| Compound | Space group | System | expt. | Functional | Remark | Result |
|---|---|---|---|---|---|---|
| monoclinic VWO₅ | C2/c | - | - | DFT (LDA) | - | density of states within about 0.4 eV of the Fermi level 0.368 states/eV per atom |
| monoclinic ordered ScSi₀.₂₅Ge₀.₇₅ | Cm | Imm2 order | - | DFT-r2SCAN | - | density of states within about 0.4 eV of the Fermi level 0.478 states/eV per atom; energy relative to the Cm order -0.564 meV/atom |
| tetragonal manganese mononitride | - | - | MnN (theta-MnN, tetragonally distorted NaCl type, I4/mmm): ordered moment = 3.3 μB (for Mn, 300 K, neutron powder diffraction) | DFT-HSE06 | - | density of states within about 0.4 eV of the Fermi level 0.181 states/eV per atom; largest spin moment on one atom 3.862 μB |
| monoclinic TaCoSe₂ | P2₁/c | at 6 GPa | - | r2SCAN+D3(BJ) | - | density of states within about 0.4 eV of the Fermi level 0.609 states/eV per atom |
| Ba7AlBi2O2 | I4/mmm | - | - | DFT-r2SCAN | - | density of states within about 0.4 eV of the Fermi level 0.458 states/eV per atom |
| BaLuP2O8 | P-3m1 | +2% biaxial strain in the (0001) plane, other dimensions held | - | BEEF-vdW | - | density of states within about 0.4 eV of the Fermi level 0.857 states/eV per atom; energy relative to the unstrained cell 5.982 meV/atom; mean in-plane stress, positive in tension 3.109 GPa |
| La4Y4SnGe3N2 | Amm2 | - | - | DFT-r2SCAN | - | density of states within about 0.4 eV of the Fermi level 0.594 states/eV per atom |
| tetragonal Ir₃CuAl₄ | I4/mmm | I4/mmm order with 42% unlike pairs | - | DFT (LDA) | - | density of states within about 0.4 eV of the Fermi level 0.279 states/eV per atom |
| rhombohedral ZrB₂C | R3̄m | - | - | DFT-HSE06 | - | density of states within about 0.4 eV of the Fermi level 0.251 states/eV per atom |
| Ta10Nb3 | P-1 | at 12 GPa | - | DFT-r2SCAN | - | density of states within about 0.4 eV of the Fermi level 1.210 states/eV per atom |
| cubic tin ditelluride (SnTe₂) | Pa3̄ | started as Pbca | - | TPSS | doubtful | density of states within about 0.4 eV of the Fermi level 0.542 states/eV per atom |
| trigonal CGe₁₃Si₂ | P3m1 | -1% biaxial strain in the (0001) plane | - | DFT-r2SCAN | - | density of states within about 0.4 eV of the Fermi level 0.056 states/eV per atom; energy relative to the unstrained cell 2.852 meV/atom; mean in-plane stress, positive in tension -2.063 GPa |
| orthorhombic MgCd₂Y₃Au₂Ag | Amm2 | Amm2 order with 67% unlike pairs | - | DFT-PBEsol | - | density of states within about 0.4 eV of the Fermi level 0.664 states/eV per atom |
| TaVNi12Ga2 | I4/mmm | - | - | SG4 | doubtful: the average over energy may be far from the value at the Fermi level itself, and can even change the other way | density of states within about 0.4 eV of the Fermi level 0.590 states/eV per atom |
| tetragonal PdMn | P4/mmm | - | PdMn (CuAuI type, P4/mmm): ordered moment = 4.4 μB (for Mn, 298 K, neutron diffraction) | MVS | - | density of states within about 0.4 eV of the Fermi level 0.342 states/eV per atom; largest spin moment on one atom 4.112 μB |
| covellite cupric sulfide | - | - | - | DFT-HSE06 | - | density of states within about 0.4 eV of the Fermi level 0.235 states/eV per atom |
| orthorhombic ThBi | Imma | - | - | DFT (LDA) | - | density of states within about 0.4 eV of the Fermi level 1.000 states/eV per atom |
| rhombohedral Y₃Co₇Au₂ | R3̄m | - | - | DFT-HSE06 | - | density of states within about 0.4 eV of the Fermi level 0.369 states/eV per atom; spin polarisation near the Fermi level 8.01 %; largest spin moment on one atom 2.018 μB |
| monoclinic Zr₂Ti₃Ge₄ | P2₁/c | - | - | DFT-r2SCAN | - | density of states within about 0.4 eV of the Fermi level 0.586 states/eV per atom |
| trigonal AlBNAs | P3m1 | on the lattice of AlBNP | - | optB86b-vdW | - | density of states within about 0.4 eV of the Fermi level 0.203 states/eV per atom |
| bilayer nickelate La-326 | - | +1.2% biaxial strain in the (001) plane | - | DFT-PBEsol | - | density of states within about 0.4 eV of the Fermi level 0.600 states/eV per atom; energy relative to the unstrained cell 3.978 meV/atom; mean in-plane stress, positive in tension 3.938 GPa |
| Au2CuAlTe4 | Aem2 | at 1.5 GPa | - | DFT-HSE06 | - | density of states within about 0.4 eV of the Fermi level 0.442 states/eV per atom |
| orthorhombic TiMo₂NbTe₈ | Pmm2 | - | - | rev-vdW-DF2 | - | density of states within about 0.4 eV of the Fermi level 0.692 states/eV per atom |
| orthorhombic MnAu₂In | Pmmm | - | - | DFT (LDA) | - | density of states within about 0.4 eV of the Fermi level 0.602 states/eV per atom; largest spin moment on one atom 3.647 μB; magnetocrystalline anisotropy per volume (positive for an easy axis) -0.056 MJ/m³; orbital moment of the most magnetic element -0.018 μB |
| C18H12AgS12 | P-1 | - | - | rVV10 | - | density of states within about 0.4 eV of the Fermi level 0.139 states/eV per atom; shear modulus (Hill average) 8.63 GPa; Young's modulus (Hill average) 22.51 GPa; Poisson's ratio (Hill average) 0.305 |
| NbVPt14 | P-1 | - | - | DFT-r2SCAN | - | density of states within about 0.4 eV of the Fermi level 0.857 states/eV per atom |
| Ti3CrCN | Amm2 | spins up-up-down | - | DFT-PBEsol | - | density of states within about 0.4 eV of the Fermi level 0.594 states/eV per atom; spin polarisation near the Fermi level -0.59 %; largest spin moment on one atom 0.401 μB; energy relative to the parallel start -1.521 meV per Cr atom |
| monoclinic Ru₃CoCu₆Al₂ | Cm | - | - | DFT-r2SCAN | - | density of states within about 0.4 eV of the Fermi level 0.531 states/eV per atom; spin polarisation near the Fermi level -10.72 %; largest spin moment on one atom 2.051 μB |
| tetragonal NbWFe₂Co₈ | P4̄m2 | +2.25% biaxial strain in the (100) plane, other dimensions held | - | DFT-PBEsol | - | density of states within about 0.4 eV of the Fermi level 1.340 states/eV per atom; spin polarisation near the Fermi level -51.16 %; largest spin moment on one atom 2.691 μB; mean in-plane stress, positive in tension 11.04 GPa |
| monoclinic NbTa₂W₈ | C2/m | - | - | rev-vdW-DF2 | - | density of states within about 0.4 eV of the Fermi level 0.432 states/eV per atom |
| orthorhombic Zr₂CrMnCo₂ | Cmcm | +3% biaxial strain in the (100) plane | - | DFT-PBEsol | doubtful | density of states within about 0.4 eV of the Fermi level 1.251 states/eV per atom; spin polarisation near the Fermi level -8.06 %; largest spin moment on one atom 1.802 μB; energy relative to the unstrained cell 25.73 meV/atom; mean in-plane stress, positive in tension 9.454 GPa |
| WMo2CrC4 | Pmm2 | Pmm2 order with 22% unlike pairs | - | TM | - | density of states within about 0.4 eV of the Fermi level 0.260 states/eV per atom |